DFT results

ordered Hf$_{0.5}$Zr$_{0.5}$Si in P2$_1$/m by DFT-PBE → minimum optical phonon frequency ω$_{min}$ at the Γ point (imaginary modes negative) 111.7 cm^-1
Pt3Au2Cu in C2/m by MACE-MPA-0 (machine-learned potential) → minimum optical phonon frequency ω$_{min}$ at the Γ point (imaginary modes negative) 57.34 cm^-1
ZnHgSeTe in P3m1 by DFT-PBEsol → minimum optical phonon frequency ω$_{min}$ at the Γ point (imaginary modes negative) 24.34 cm^-1
ordered TiSi$_{0.5}$Ge$_{0.5}$ in C2/m by DFT-PBEsol → minimum optical phonon frequency ω$_{min}$ at the Γ point (imaginary modes negative) 80.35 cm^-1
InScY$_2$N$_4$ in I$\bar{4}$m2 by MACE-MPA-0 (machine-learned potential) → minimum optical phonon frequency ω$_{min}$ at the Γ point (imaginary modes negative) -49.34 cm^-1
Pb7S6Se in C2/m by DFT-PBE → minimum optical phonon frequency ω$_{min}$ at the Γ point (imaginary modes negative) 29.88 cm^-1
VTiTa$_2$C$_4$ in C2/m by PET-OMAD-S (machine-learned potential) → minimum optical phonon frequency ω$_{min}$ at the Γ point (imaginary modes negative) 127.2 cm^-1
WTa$_4$C$_5$ in Immm by PET-OMat-S (machine-learned potential) → minimum optical phonon frequency ω$_{min}$ at the Γ point (imaginary modes negative) 52.96 cm^-1
PdNiAlBi in Pmn21 by DFT-PBE → minimum optical phonon frequency ω$_{min}$ at the Γ point (imaginary modes negative) 55.09 cm^-1
PdNiAg2 in Pmmm by PET-OMat-S (machine-learned potential) → minimum optical phonon frequency ω$_{min}$ at the Γ point (imaginary modes negative) 81.70 cm^-1
Li2ScBiS4 in C2/m by DFT-PBEsol → minimum optical phonon frequency ω$_{min}$ at the Γ point (imaginary modes negative) 75.63 cm^-1
Pb$_6$S$_5$Se in P$\bar{3}$m1 by MACE-MPA-0 (machine-learned potential) → minimum optical phonon frequency ω$_{min}$ at the Γ point (imaginary modes negative) 15.68 cm^-1
NiFeAs$_4$ in R$\bar{3}$m by PET-OMat-S (machine-learned potential) → minimum optical phonon frequency ω$_{min}$ at the Γ point (imaginary modes negative) 84.59 cm^-1
MgSiO$_3$ in C2/m by DFT-PBEsol → minimum optical phonon frequency ω$_{min}$ at the Γ point (imaginary modes negative) 164.2 cm^-1, ε$_∞$ (isotropic average) 3.195 [measured: MgSiO3 (Pbca): electronic permittivity 2.66 (along c, 60 K, polarised infrared reflectance)]
ordered Mg$_{0.5}$Zn$_{0.5}$Se in P6$_3$mc by SevenNet-l3i5 (machine-learned potential) → minimum optical phonon frequency ω$_{min}$ at the Γ point (imaginary modes negative) 34.93 cm^-1
Sb$_2$OTe$_2$ in C2/m by SevenNet-l3i5+D3(BJ) (machine-learned potential) → minimum optical phonon frequency ω$_{min}$ at the Γ point (imaginary modes negative) -27.25 cm^-1
Cu$_9$Au$_2$Pt in P$\bar{3}$m1 by PET-MAD-S 1.6 (machine-learned potential) → minimum optical phonon frequency ω$_{min}$ at the Γ point (imaginary modes negative) 69.33 cm^-1
CoFeCeP$_2$ in I$\bar{4}$m2 by PET-OMat-S (machine-learned potential) → minimum optical phonon frequency ω$_{min}$ at the Γ point (imaginary modes negative) 120.9 cm^-1
AlNb$_4$TiC$_2$ in P$\bar{6}$m2 by DFT-PBEsol → minimum optical phonon frequency ω$_{min}$ at the Γ point (imaginary modes negative) -73.53 cm^-1
Cd2Hg2ZnS5 in Imm2 by Stillinger-Weber (force field) → minimum optical phonon frequency ω$_{min}$ at the Γ point (imaginary modes negative) 44.24 cm^-1
CdHgSTe in R3m by DFT-PBEsol → minimum optical phonon frequency ω$_{min}$ at the Γ point (imaginary modes negative) 24.00 cm^-1
AlNiRuTi in P4mm by PET-OMat-S (machine-learned potential) → minimum optical phonon frequency ω$_{min}$ at the Γ point (imaginary modes negative) 164.9 cm^-1
AlGaNP in P3m1 by SevenNet-l3i5 (machine-learned potential) → minimum optical phonon frequency ω$_{min}$ at the Γ point (imaginary modes negative) 108.8 cm^-1
AlInPSb in P3m1 by DFT-PBEsol → minimum optical phonon frequency ω$_{min}$ at the Γ point (imaginary modes negative) 45.67 cm^-1